Computed values

* cuprite-type Ag₂O, -1.5% biaxial strain parallel to (001), zero out-of-plane strain: DFT (PBEsol) (remark: without LO-TO splitting) highest optical phonon frequency at Γ 599 cm^-1; vs experiment: unstrained Ag2O (Pn-3m): highest zone-centre phonon 540 cm⁻¹ (powder, 300 K, far-infrared absorption)
* GeSi3O8 [C2/m], +2.4% biaxial strain in the (001) plane: DFT (PBE) calculated VBM–CBM gap 3.34 eV
* Zn₂Hg₃BeS₆ [#8]: r2SCAN meta-GGA enthalpy of formation -0.54 eV per atom
* OsNbAg₂O₆ [#148]: DFT (PBE) DOS within ~0.2 eV of EF 0.420 states/eV per atom
* FeZnO₂ [#123]: DFT-LDA net magnetic moment μ 0.68 μB/atom
* LiRuIn2 [Fm-3m], +3% biaxial strain in the (110) plane: SevenNet-0 (machine-learned potential) strain-induced change in total energy 9.283 meV atom⁻¹, half-trace of the in-plane stress tensor (compression negative) 2.637 GPa
* TiF₂Br₂ [#65], ε_biax = -2% in the (010) plane: PET-OMAD-S+D3(BJ) (machine-learned potential) V/N 22.4 Å^3/atom
* MnP-type FeAs [#62], under an applied pressure of 20 GPa: DFT (PBE) maximum first-shell bond length around iron 2.407 Å, volumetric strain -10.02 %
* LiC [Immm]: DFT (PBEsol) total (electronic + ionic) dielectric constant 6.2
* VTiO₃ [#161], ε_biax = +1% in the (101̄0) plane: r2SCAN meta-GGA V/N 10.4 Å^3/atom
* Mg₆S₃SeTe₂ [#25]: HSE06@PBE calculated lowest direct bandgap 2.897 eV
* Ca2FeI6 [Fm-3m]: SevenNet-l3i5 (machine-learned potential) (remark: without LO-TO splitting) highest optical phonon frequency at Γ 171 cm^-1
* HgSiBi₂ [#156]: DFT (PBEsol) DOS within ~0.2 eV of EF 0.514 states/eV per atom, average Fermi velocity 4.563 10⁵ m/s
* Hf₄CN₃ [#65], ε_biax = +3% in the (100) plane: r2SCAN meta-GGA (remark: doubtful) strain-induced change in total energy 35.74 meV atom⁻¹
* GaCuO₂ [#156], under an applied pressure of 4 GPa: PBEsol+U DOS within ~0.2 eV of EF 0.252 states/eV per atom, average Fermi velocity 1.540 10⁵ m/s, spin polarisation near the Fermi level -37.57 %, maximum local spin moment 0.078 μ_B
* Ni₂FeMn [#119], uniaxial [100] strain of +1.5%: DFT (PBEsol) (remark: not the ground state; doubtful: the cells may be in different spin or electronic states, so their differences needn't come from the stated change) DOS within ~0.2 eV of EF 0.950 states/eV per atom, average Fermi velocity 2.373 10⁵ m/s, spin polarisation near the Fermi level -20.58 %, maximum local spin moment 3.039 μ_B, strain-induced change in total energy 5.415 meV atom⁻¹, uniaxial stress (tension positive) 0.847 GPa